Formula, Symmetry, Theory, "Superconducting critical temperature T_c (isotropic Migdal–Eliashberg, r2SCAN) [K]", measured
tetragonal YIr2Si2 (yttrium iridium silicide), "I4/mmm, no. 139", isotropic Eliashberg theory in r2SCAN, 0.0, "YIr2Si2 (P4/nmm): superconducting temperature = 2.52 K (by heat capacity, on a polycrystal)"
hexagonal intermetallic ScMgPd, "P-62m, no. 189", isotropic Eliashberg theory in r2SCAN, 2.1, -